DFT results

We ran DFT (PBEsol) on orthorhombic GaLuO₃ [Imma] and found that its bulk elastic modulus is 184 GPa. We ran hybrid DFT (HSE06) on trigonal YCa₂S₃ [P3̄m1] (+3% uniaxial strain parallel to [0001]) and found that its calculated electronic band gap is 0.00 eV. When unstrained Lu4Ba3O9 (R3) is measured, the band gap is 5.64 eV (powder, diffuse reflectance). When rhombohedral Lu₄Ba₃O₉ [R32] ((0001)-plane biaxial strain: -2%) is calculated with DFT (r2SCAN), the calculated electronic band gap is 3.60 eV. When CsSrBi [P4/nmm] is calculated with PET-OMAD-S (machine-learned potential), the volume per atom is 48.5 A^3/atom. We ran DFT (r2SCAN) on triclinic InLi₂RbBr₄Cl₂ [P1̄] and found that its max. Γ phonon freq. (computed cell) is 291.9 1/cm and its ΔE_mix vs. R3̄ RbLi₂InCl₆ and R3̄ RbLi₂InBr₆ is -0.337 meV per atom. We ran PET-OMAD-S (machine-learned potential) on orthorhombic SnSi₃ [Cmcm] and found that its bulk elastic modulus is 71 GPa. We ran DD-r²SCANH on rhombohedral Zn₂CdMg₂Se₅ [R3m] ((0001)-plane biaxial strain: +0.5%) and found that its calculated minimum direct band gap is 2.758 eV. We ran DFT (r2SCAN) on tetragonal Cu₂NaAsTe₄ [I4̄2m] and found that its density is 5.154 g/cm^3, its mean nearest-neighbour distance is 2.646 Å, its unit-cell edge length a is 6.479 Å, its c-axis length is 11.29 Å and its average distance from the Na site to its 4 nearest neighbors is 3.006 Å.